Q: What does r²SCAN+D3 give for pyrite FeS2 (Pa-3)?
A: The longitudinal speed of sound is 8.42 km/s, the transverse speed of sound is 5.42 km/s and the Debye temperature is 751 K.
As measured, it has a longitudinal speed of sound of 8.1 km/s (pyrite, isotropic polycrystalline average), a transverse speed of sound of 5.18 km/s (pyrite, isotropic polycrystalline average) and a Debye temperature of 630 K (representative value).

Q: What does r²SCAN+D3 give for chalcopyrite CdSiAs2?
A: The formation energy is -0.2 eV/atom.
When CdSiAs2 (I-42d) is measured, the formation enthalpy is -74.5 kJ/mol, or -0.193 eV/atom.

Q: What does revPBE give for α′-Ga2S3 (Cc) (remark: the highest of several in any direction)?
A: The LO phonon at Γ is 405 cm⁻¹.
As measured, Ga2S3 (γ, F-43m) has a zone-centre LO phonon of 10.8 THz (298 K, infrared reflectivity).

Task: estimate the r2SCAN result for cristobalite-type BPO4.
Answer: volume 11 Å³/atom
Measurements on it find a volume of 10.38 Å³/atom (diffraction).

Q: What does PBE+D3 give for rock-salt LiI?
A: The electronic permittivity is 4.35.
In experiments on it, the electronic permittivity is 3.8.

Q: What does revPBE+D3 give for Y-123 (Ba2YCu3O7)?
A: The net magnetic moment is 0.0 μB/atom.

Q: What does BEEF-vdW give for orthorhombic GdFeO3?
A: The lattice constant a is 5.703 Å, the lattice constant b is 7.764 Å and the lattice constant c is 5.404 Å.
In the lab, it shows a = 5.578 Å (powder XRD, on the paper's own axes).

Q: What does r²SCAN+rVV10 give for perovskite KMgF3 (remark: the highest of several)?
A: The LO phonon at Γ is 580 cm⁻¹.

Task: estimate the PBE+D3 result for post-perovskite CaPtO3.
Answer: theoretical band gap 1.2 eV

Task: estimate the BLYP result for chalcopyrite AgInS2 (I-42d).
Answer: formation energy -0.5 eV/atom

Q: What does r²SCAN with independent particles and HSE06's gap, at long wavelengths give for celestine (SrSO4) (Pnma) (on the r2SCAN structure)?
A: The refractive index is 1.65 and the birefringence is 0.0197.
When it is measured, the refractive index is 1.6237 (celestite, at 589 nm) and the size of the birefringence is 0.009 (celestite, single crystal, at 589 nm).

Q: What does r2SCAN give for FeSO4 (Pnma)?
A: The lattice constant a is 8.704 Å, the lattice constant b is 6.787 Å and the lattice constant c is 4.795 Å.
In experiments on FeSO4 (Pnma), a = 8.704, b = 6.801, c = 4.787 Å (293 K, diffraction, on the paper's own axes).

Q: What does r²SCAN+D3 give for spinel ZnCr2S4 (Fd-3m) (remark: D3 may have made this false; with HSE06's ε∞)?
A: The highest phonon at Γ with LO-TO splitting is 399 cm⁻¹.

Q: What does r²SCAN+D4 give for szomolnokite (FeSO4·H2O) (C2/c)?
A: The formation energy is -1.4 eV/atom.
Experimentally, it has a formation enthalpy of -1.4322 eV/atom (298 K).

Task: estimate the MACE-MPA-0 (a learned potential that was trained on PBE), at its own relaxed structure and not DFT's result for rock-salt RbI (Fm-3m).
Answer: formation energy -1.5 eV/atom
In experiments on it, the formation enthalpy is -328.3 kJ/mol (rock-salt, 298 K).

Q: What does r²SCANh give for Mo2N (I41/amd)?
A: The formation energy is -0.3 eV/atom.
In the lab, it shows a formation enthalpy of -69.61 kJ/mol (powder, 298 K, combustion calorimetry).

Task: estimate the revTPSS result for ThOSe (P4/nmm).
Answer: formation energy -3.0 eV/atom

Task: estimate the PBEsol result for sillenite-type Bi12SiO20.
Answer: volume 16 Å³/atom
Experiment gives it a volume of 15.63 Å³/atom (diffraction).

Task: estimate the PBE+D3 result for CsSbSe2 (P21/c).
Answer: theoretical band gap 1.2 eV

Q: What does BEEF-vdW give for Os (P63/mmc)?
A: The lattice constant a is 2.758 Å and the lattice constant c is 4.355 Å.
In the lab, it shows a = 2.735, c = 4.318 Å (hcp).

Q: What does vdW-DF2 give for CdI2-type TiCl2 (P-3m1) (remark: it relaxed far from the starting structure)?
A: The volume is 24 Å³/atom.

Q: What does vdW-DF3-opt2 give for MnGeO3 (Pbca)?
A: The lattice constant a is 5.475 Å, the lattice constant b is 19.336 Å and the lattice constant c is 9.253 Å.
Measurements on MnGeO3 (Pbca) find a = 5.437, b = 19.245, c = 9.228 Å (diffraction, on the paper's own axes).

Task: estimate the BLYP result for CuSO4·5H2O (P-1).
Answer: net magnetic moment 0.0 μB/atom

Task: estimate the PBE result for rock-salt TiC.
Answer: volume 10 Å³/atom
Experimentally, it has a volume of 10.13 Å³/atom (diffraction).